{"compound": "tetragonal Pb₃Hf₂O₇", "space_group": "I4/mmm", "method": "WC", "orientationally averaged effective hole mass (harmonic average) [m_e]": 0.517}
{"compound": "cubic perovskite BaZrO₃", "system": "+2.4% axial strain in the [111] direction", "method": "PBEsol", "conduction-band effective mass [m_e]": 0.47}
{"compound": "Al3AsSb2", "space_group": "I-4m2", "method": "PBE", "theoretical VBM–CBM gap [eV]": 0.91}
{"compound": "rock-salt LiBr", "space_group": "Fm-3m", "method": "HSE06", "theoretical VBM–CBM gap [eV]": 6.12, "expt.": "band gap = 7.6 eV (rock salt, mostly low-temperature values)"}
{"compound": "PbSnO2", "space_group": "Pmma", "method": "B3LYP", "theoretical VBM–CBM gap [eV]": 1.57}
{"compound": "rhombohedral ordered Sn₀.₂₅Si₀.₇₅", "space_group": "R3m", "method": "PBEsol", "remark": "doubtful: the gap is so narrow that the bands may be crossed or inverted", "theoretical VBM–CBM gap [eV]": 0.06}
{"compound": "defect chalcopyrite HgGa₂Te₄", "method": "HSE06@PBE", "theoretical lowest direct band-gap energy E_dir [eV]": 1.449}
{"compound": "trigonal Sc₄InBP₆", "space_group": "P3m1", "method": "PBEsol", "conduction-band effective mass [m_e]": 0.71}
{"compound": "AlB2-type YSi₂", "system": "ε_biax = +3% in the (0001) plane", "method": "PBE", "DOS within ~0.2 eV of E_F [states/eV per atom]": 0.575, "ΔE vs. the undeformed cell [meV atom⁻¹]": 18.49, "mean biaxial stress (tension positive) [GPa]": 4.986}
{"compound": "trigonal TaSiC₂", "space_group": "P3m1", "system": "P3m1 ordering, 25% unlike pairs", "method": "RPBE", "DOS within ~0.4 eV of E_F [states/eV per atom]": 0.253}
{"compound": "T2-MgAl₂C₂", "system": "ε_biax = +2.4% in the (0001) plane", "method": "PBE", "atomic volume [Å^3/atom]": 12.1, "expt.": "unstrained MgAl2C2 (P-3m1): volume = 11.49 Å³/atom (298 K, diffraction)"}
{"compound": "monoclinic ordered GaP₀.₅As₀.₂₅Sb₀.₂₅", "space_group": "Cm", "method": "HSE06", "theoretical VBM–CBM gap [eV]": 0.87}